| compound | space group | system | theory | calculated bandgap [eV] | lab value |
|---|---|---|---|---|---|
| trigonal MgBe2P2 | P-3m1, No. 164 | - | DFT-PBEsol | 0.57 | - |
| cubic K2NaRhF6 | Fm-3m, No. 225 | - | DFT (LDA) | 1.81 | - |
| rock-salt PbTe | Fm-3m | - | PBE0 | 1.86 | band gap = 0.19 eV (rock salt, 4 K, earlier experiment) |
| cuprite Cu2O | - | [001] axis strained uniaxially by +1% | HSE03 | 1.81 | unstrained Cu2O (Pn-3m): band gap = 2.2 eV (direct) |
| cubic PbSe | Fm-3m, No. 225 | same cell size and shape as BaSe | DFT-PBEsol | 0.70 | unstrained PbSe (cubic, Fm-3m): band gap = 0.27 eV (300 K) |
| cubic KF | Fm-3m, No. 225 | - | GW (G0W0@LDA) | 10.18 | band gap = 10.9 eV |
| trigonal Pt2Al3 | P-3m1, No. 164 | same cell size and shape as Pt2Cu3 | DFT-PBEsol | 0.00 | - |
| trigonal Zr2As2S | P-3m1, No. 164 | - | DFT-r2SCAN | 0.71 | - |